rock salt GaN with Li on 4.17% of the cation sites and Ti on 8.33% of the cation sites (stress-free, one quasi-random Ga42Ti4Li2N48 cell) was studied in PBEsol (remark: not checked against measurements), where its unit-cell parameter a equals 4.226 Å.
Within LDA, Zn/Mo co-doped rocksalt GaN with 25% Zn and 8.33% Mo on the cation sites (unstressed, disorder represented by a single Ga32Zn12Mo4N48 quasirandom cell) (remark: not checked against measurements) is found to have a unit-cell parameter a of 4.233 Å.
Within r²SCAN, h-BN-like ZnO with 8.33% Cd substitution on the cation sublattice, layers constrained to be planar (wz (0001) in-plane lattice, ε_∥ = 0%, 1 SQS, Zn44Cd4O48) (remark: not checked against measurements) is found to have a unit-cell parameter a of 3.267 Å and a c lattice parameter of 4.923 Å.
zinc blende Al0.67Sc0.33N:As with As on 4.17% of anion sites (unstressed, disorder represented by a single Al32Sc16N46As2 quasirandom cell) was studied in r2SCAN+rVV10 (remark: not checked against measurements), where its unit-cell parameter a equals 4.580 Å.
Within LDA, perovskite PbTiO3 with 1 Zr for Ti in 8 formula units (stress-free, space group P4mm, pseudocubic axes a ≤ b ≤ c) (remark: not checked against measurements; functionals give different forms of the perovskite cell) is found to have a cell parameter a of 3.884 Å, a lattice constant b of 3.884 Å, a unit cell parameter c of 4.091 Å, a volume per formula unit of 61.73 Å3 and an average cation–anion–cation bond angle between linked octahedra of 168.0 °.
Within PBEsol, PdSi (Pnma) (MnP-type structure, axes b < a < c) is found to have an a-axis lattice constant of 5.557 Å, a lattice constant b of 3.442 Å and a unit-cell parameter c of 6.084 Å. Experiment gives it a = 5.65, b = 3.4, c = 6.15 Å (powder, X-ray diffraction, on the paper's own axes).
Within r2SCAN+rVV10, the polar Pca2₁ phase of HfO2 with 6.25 cat.% Si and 6.25 cat.% Sn (unstressed, disorder represented by a single Hf28Si2Sn2O64 quasirandom cell) (remark: not checked against measurements; the polar phase is strongly distorted) is found to have a unit-cell parameter a of 5.314 Å, a b of 4.985 Å and a c lattice parameter of 5.036 Å.
Within LDA, a BaZrO3-based perovskite alloy with 1 Ta on the Zr sublattice and 1 N on the O sublattice per 8 formula units (most favorable arrangement found, cell and ions relaxed, space group P4, referred to pseudo-cubic axes a ≤ b ≤ c) (remark: not checked against measurements) is found to have a cell parameter a of 4.123 Å, a lattice constant b of 4.123 Å, a unit cell parameter c of 4.164 Å, a volume per formula unit of 70.79 Å3 and an average cation–anion–cation bond angle between linked octahedra of 172.5 °.
B3-type Zn0.67Mg0.33O:La with cation-site occupancies of 12.5% La and 6.25% compensating vacancies (unstressed, disorder represented by a single Zn23Mg16La6O48 quasirandom cell) was studied in LDA (remark: not checked against measurements), where its unit-cell parameter a equals 4.568 Å.
manganese-doped zinc blende ZnO, 4.17 at.% on the cation sublattice (unstressed, disorder represented by a single Zn46Mn2O48 quasirandom cell) was studied in PBEsol (remark: not checked against measurements), where its unit-cell parameter a equals 4.553 Å.
Sn-substituted perovskite SrHfO3 (4 Sn on Hf sites per 8 formula units) (unstressed P-1 structure, one quasi-random configuration, a ≤ b ≤ c in pseudocubic notation) was studied in PBEsol (remark: not checked against measurements), where its cell parameter a equals 4.052 Å, its lattice constant b equals 4.059 Å, its unit cell parameter c equals 4.061 Å, its volume per formula unit equals 66.79 Å3, its average cation–anion–cation bond angle between linked octahedra equals 156.8 ° and its maximum deviation of the cell angles from 90° equals 0.3 °.
Within LDA, rock salt GaN with Ca on 4.17% of the cation sites and Ge on 4.17% of the cation sites (stress-free, one quasi-random Ga44Ca2Ge2N48 cell) (remark: not checked against measurements) is found to have a unit-cell parameter a of 4.210 Å.
zinc blende AlN with Ga on 4.17% of the cation sites and La on 4.17% of the cation sites (stress-free, one quasi-random Al44Ga2La2N48 cell) was studied in r2SCAN+rVV10 (remark: not checked against measurements), where its unit-cell parameter a equals 4.419 Å.
Within r2SCAN+rVV10, h-BN-like ZnO with 25% Cd substitution on the cation sublattice, layers constrained to be planar (wz (0001) in-plane lattice, ε_∥ = +2%, 1 SQS, Zn36Cd12O48) (remark: not checked against measurements) is found to have a unit-cell parameter a of 3.386 Å and a c lattice parameter of 4.785 Å.
cubic rocksalt (B1) ZnO doped with scandium on 8.33% of the cation sites, charge-balanced by vacancies on 4.17% of the cation sites (unstressed, disorder represented by a single Zn42Sc4O48 quasirandom cell) was studied in r²SCAN, where its unit-cell parameter a equals 4.281 Å.
Al- and H-doped o-ZrO2 (Pca2₁), Al on 3.12% of cation sites and H on 1.56% of anion sites (unstressed, disorder represented by a single Zr31AlO63H quasirandom cell) was studied in HSE06 (remark: not checked against measurements), where its unit-cell parameter a equals 5.267 Å, its b equals 5.044 Å and its c lattice parameter equals 5.065 Å.
Within r2SCAN+rVV10, h-BN-like ZnO with 8.33% Be substitution on the cation sublattice, layers constrained to be planar (wz (0001) in-plane lattice, ε_∥ = -2%, 1 SQS, Zn44Be4O48) (remark: not checked against measurements) is found to have a unit-cell parameter a of 3.115 Å and a c lattice parameter of 5.322 Å.
Within r²SCAN, wz-Zn0.67Mg0.33O with Sc and compensating vacancies on 8.33% and 4.17% of the cation lattice sites, respectively (unstressed, disorder represented by a single Zn26Mg16Sc4O48 quasirandom cell) (remark: not checked against measurements) is found to have a unit-cell parameter a of 3.301 Å and a c lattice parameter of 5.019 Å.
wurtzite GaN with 16.7% Sr and 16.7% Sn on the cation sublattice (unstressed, disorder represented by a single Ga32Sr8Sn8N48 quasirandom cell) was studied in LDA (remark: not checked against measurements), where its unit-cell parameter a equals 3.332 Å and its c lattice parameter equals 5.374 Å.
layered hexagonal AlN alloyed with Ca and Hf (16.7% and 16.7% of the cation sublattice, respectively), flat layers imposed (wz (0001) in-plane lattice, ε_∥ = +2%, 1 SQS, Al32Ca8Hf8N48) was studied in r2SCAN+rVV10 (remark: not checked against measurements), where its unit-cell parameter a equals 3.364 Å and its c lattice parameter equals 4.539 Å.
Within LDA, vacancy-compensated Sc-doped Zn0.67Mg0.33O in the layered hexagonal phase, kept flat, with 12.5% Sc and 6.25% vacancies per cation site (unstressed, disorder represented by a single Zn23Mg16Sc6O48 quasirandom cell) (remark: not checked against measurements) is found to have a unit-cell parameter a of 3.452 Å and a c lattice parameter of 4.290 Å.
Na/In co-doped rocksalt ZnO with 25% Na and 25% In on the cation sites (unstressed, disorder represented by a single Zn24Na12In12O48 quasirandom cell) was studied in r²SCAN (remark: not checked against measurements), where its unit-cell parameter a equals 4.449 Å.
oxygen-deficient Mg-doped rutile TiO2 (1 Ti-site Mg and 1 O vacancy in 8 f.u.) (coherent epitaxial (101) film on MoO2, most stable of the arrangements tested, P1 structure, in the ideal rutile frame) was studied in r2SCAN+rVV10 (remark: not checked against measurements; for one orientation of the dopants; the film keeps a shear from its dopants' order), where its cell parameter a equals 4.620 Å, its lattice constant b equals 4.849 Å and its unit cell parameter c equals 2.951 Å.
Within r2SCAN+rVV10, ZrO2:Ho (Pca2₁, 18.8% cation-site substitution, 4.69% of O sites vacant for charge balance) (unstressed, disorder represented by a single Zr26Ho6O61 quasirandom cell) (remark: not checked against measurements; the polar phase is strongly distorted; a more distorted form of the stress-free polar phase is lower) is found to have a unit-cell parameter a of 5.240 Å, a b of 5.128 Å and a c lattice parameter of 5.163 Å.